We ran GGA-PBE on trigonal ZnCdS2 (P3m1) (-1.5% (0001) biaxial strain) and found that its lowest Γ-point phonon frequency excluding acoustic modes (imaginary reported as negative) is 29.53 cm-1. We ran PET-MAD-S 1.6 (machine-learned potential) on orthorhombic MoNbO4 (Pmn21) and found that its lowest Γ-point phonon frequency excluding acoustic modes (imaginary reported as negative) is 102.3 cm-1. We ran GGA-PBE on SrTiO3 (Amm2) (+1.5% uniaxial strain along [001]) and found that its lowest Γ-point phonon frequency excluding acoustic modes (imaginary reported as negative) is 93.14 cm-1, its ε_∞ (isotropic average) is 5.730 and its n_∞ (orientational average) is 2.394. Measurements on unstrained SrTiO3 (Pm-3m) find an electronic permittivity of 5.8 (powder, infrared reflectivity fit) and a refractive index of 2.409 (single crystal, at 589 nm, Verneuil boule). We ran GGA-PBEsol on orthorhombic Zr2CaBaO6 (Amm2) and found that its lowest Γ-point phonon frequency excluding acoustic modes (imaginary reported as negative) is -96.20 cm-1. We ran PET-OMat-S (machine-learned potential) on Hf3Zr (Pmm2) (-2.4% biaxial strain in the (010) plane) and found that its lowest Γ-point phonon frequency excluding acoustic modes (imaginary reported as negative) is 66.74 cm-1. When tetragonal BiSn (I-4m2) (+2.4% (100) biaxial strain) is calculated with PET-OMat-S (machine-learned potential), the lowest Γ-point phonon frequency excluding acoustic modes (imaginary reported as negative) is 44.25 cm-1. We ran vdW-DF-C09 on cubic SrB6 (Pm-3m) (under uniaxial strain of -0.8% in the [110] direction) and found that its lowest Γ-point phonon frequency excluding acoustic modes (imaginary reported as negative) is 166.8 cm-1. When orthorhombic HfO2 (Pca21) (under uniaxial strain of +1.6% in the [100] direction) is calculated with GGA-PBEsol, the lowest Γ-point phonon frequency excluding acoustic modes (imaginary reported as negative) is 118.8 cm-1. We ran r²SCAN on α-LiH2N (I-4) (-3% biaxial strain in the (110) plane) and found that its lowest Γ-point phonon frequency excluding acoustic modes (imaginary reported as negative) is 94.63 cm-1, its ε_∞ (isotropic average) is 2.638 and its n_∞ (orientational average) is 1.624. When tetragonal NaKH2 (P4/mmm) (strained +1.5% in shear between [110] and [001]) is calculated with PET-OMat-S (machine-learned potential), the lowest Γ-point phonon frequency excluding acoustic modes (imaginary reported as negative) is -101.6 cm-1. When monoclinic ZnHgPb6Te8 (P2/m) is calculated with SevenNet-l3i5 (machine-learned potential), the lowest Γ-point phonon frequency excluding acoustic modes (imaginary reported as negative) is -67.10 cm-1. We ran MACE-MPA-0 (machine-learned potential) on orthorhombic GaInNAs (Pmm2) (remark: doubtful: it relaxed to a cell whose proportions differ from the given one's by over 8%) and found that its lowest Γ-point phonon frequency excluding acoustic modes (imaginary reported as negative) is 75.58 cm-1. When TiTaVSi6 (P2) is calculated with PET-MAD-S 1.6 (machine-learned potential), the lowest Γ-point phonon frequency excluding acoustic modes (imaginary reported as negative) is 145.9 cm-1. When orthorhombic AgNO2 (Imm2) (under uniaxial strain of +2.4% in the [100] direction) is calculated with LDA, the lowest Γ-point phonon frequency excluding acoustic modes (imaginary reported as negative) is 17.85 cm-1. When boron subarsenide (B6As) is calculated with GGA-PBEsol, the lowest Γ-point phonon frequency excluding acoustic modes (imaginary reported as negative) is 223.0 cm-1, the ε_∞ (isotropic average) is 7.751, the n_∞ (orientational average) is 2.784 and the extraordinary minus ordinary refractive index is 0.041. We ran PET-OMat-S (machine-learned potential) on tetragonal GeBi2S4 (I-4m2) and found that its lowest Γ-point phonon frequency excluding acoustic modes (imaginary reported as negative) is -169.4 cm-1. When orthorhombic TaLuO4 (Cmmm) is calculated with GGA-PBEsol, the lowest Γ-point phonon frequency excluding acoustic modes (imaginary reported as negative) is -63.50 cm-1, the ε_∞ (isotropic average) is 5.073 and the n_∞ (orientational average) is 2.252. In the lab, TaLuO4 (M'-type fergusonite, P2/a, P2/c) shows an electronic permittivity of 4.18 (ceramic, 300 K, infrared reflectivity fit). We ran GGA-PBEsol on tetragonal ZnCdO2 (P-4m2) (under uniaxial strain of +0.75% in the [100] direction) and found that its lowest Γ-point phonon frequency excluding acoustic modes (imaginary reported as negative) is 93.99 cm-1. When tetragonal Hg5SeTe4 (I-4) is calculated with PET-OMat-S+D3(BJ) (machine-learned potential), the lowest Γ-point phonon frequency excluding acoustic modes (imaginary reported as negative) is 22.18 cm-1. When hexagonal Pt2SrCaO6 (P-6m2) is calculated with MACE-MPA-0 (machine-learned potential), the lowest Γ-point phonon frequency excluding acoustic modes (imaginary reported as negative) is -178.4 cm-1. When Co7Cu (C2/m) is calculated with MEAM (force field), the lowest Γ-point phonon frequency excluding acoustic modes (imaginary reported as negative) is 133.1 cm-1. We ran r²SCAN on tetragonal AlIn2As3 (I-4m2) (under uniaxial strain of -3% in the [110] direction) and found that its lowest Γ-point phonon frequency excluding acoustic modes (imaginary reported as negative) is 51.98 cm-1. When rock salt LaN (Fm-3m) (+3% (001) biaxial strain) is calculated with GGA-PBEsol, the lowest Γ-point phonon frequency excluding acoustic modes (imaginary reported as negative) is -251.5 cm-1. When CuPt-ordered Ga2PAs (R3m) is calculated with r2SCAN+D4, the lowest Γ-point phonon frequency excluding acoustic modes (imaginary reported as negative) is 72.89 cm-1.